When Y2Ti2O7 (Fd-3m) is measured, the bulk modulus is 204 GPa (high-pressure X-ray diffraction). PBEsol predicts that pyrochlore Y2Ti2O7 has a bulk modulus of 200 GPa.

r2SCAN gives Sc2Ni2Pb (Cmmm) a bulk modulus of 93 GPa.

r2SCAN predicts that Pt11AlGe24 (P2/m, no. 10) has a bulk modulus of 119 GPa.

r2SCAN predicts that TlSc4Se3 (R-3m, no. 166) has a bulk modulus of 81 GPa.

r2SCAN predicts that Ga7AlBi8 (F-43m, no. 216) has a bulk modulus of 43 GPa.

r2SCAN+rVV10 predicts that BeZnGe2As4 (I-42m, no. 121) has a bulk modulus of 76 GPa.

r2SCAN gives Fe4Al3 (R-3m) (no spin) a bulk modulus of 211 GPa.

r2SCAN+rVV10 predicts that SnAs3 (R-3m) has a bulk modulus of 48 GPa.

PBEsol predicts that K3Ta(O2)4 (I-42m, no. 121) has a bulk modulus of 34 GPa.

r2SCAN predicts that HfMn2 (P63/mmc, no. 194) has a bulk modulus of 85 GPa.

r2SCAN+rVV10 gives KBaVS4 (Pnma, no. 62) a bulk modulus of 32 GPa.

r2SCAN+D4 predicts that Si2Te (Cmcm, no. 63) has a bulk modulus of 35 GPa.

r2SCAN gives caledonite (Pb5Cu2(CO3)(SO4)3(OH)6) a bulk modulus of 39 GPa.

r2SCAN predicts that ScTi2N2 (C2/m, no. 12) has a bulk modulus of 182 GPa.

r2SCAN gives Ca2MgIrO6 (P21/c, no. 14) a bulk modulus of 148 GPa.

r2SCAN+rVV10 predicts that monoclinic Nb6C5 has a bulk modulus of 254 GPa.

r2SCAN gives Co2Si (Pnma, no. 62) a bulk modulus of 237 GPa.

r2SCAN gives YSc2S4 (Cmcm, no. 63) a bulk modulus of 89 GPa.

r2SCAN gives HfFe3Co8Ga4 (R-3m) a bulk modulus of 193 GPa.

r2SCAN+rVV10 gives KPt2Te3 (R-3m, no. 166) a bulk modulus of 31 GPa.

r2SCAN gives PrMg2Ni9 (R-3m, no. 166) a bulk modulus of 143 GPa.

Experiment gives PbBi2S4 (galenobismutite, Pnma) a bulk modulus of 51 GPa (single crystal, third-order Birch-Murnaghan fit to 20.9 GPa, X-ray diffraction under pressure). r2SCAN+rVV10 gives PbBi2S4 (R-3m) a bulk modulus of 39 GPa.

r2SCAN gives Y7Sc24MoO48 (R-3, no. 148) a bulk modulus of 177 GPa.

r2SCAN predicts that UFeRh2 (P4/mmm, no. 123) has a bulk modulus of 170 GPa.

r2SCAN predicts that NaPtCu (Imma, no. 74) has a bulk modulus of 102 GPa.

r2SCAN+rVV10 predicts that Sc5SiSe4 (I4/m, no. 87) has a bulk modulus of 87 GPa.

r2SCAN+rVV10 gives NiAsSe3 (C2/m, no. 12) a bulk modulus of 35 GPa.

r2SCAN+rVV10 predicts that BiCuPdS3 (P212121, no. 19) has a bulk modulus of 67 GPa.

r2SCAN predicts that Ti3SnC (Cmcm) has a bulk modulus of 140 GPa.

PBEsol gives Sc5SiS4 (I4/m, no. 87) a bulk modulus of 102 GPa.

r2SCAN+rVV10 predicts that CuSnPSe (R3m, no. 160) has a bulk modulus of 72 GPa.

r2SCAN predicts that Ca6PtAg5 (Cmmm) has a bulk modulus of 44 GPa.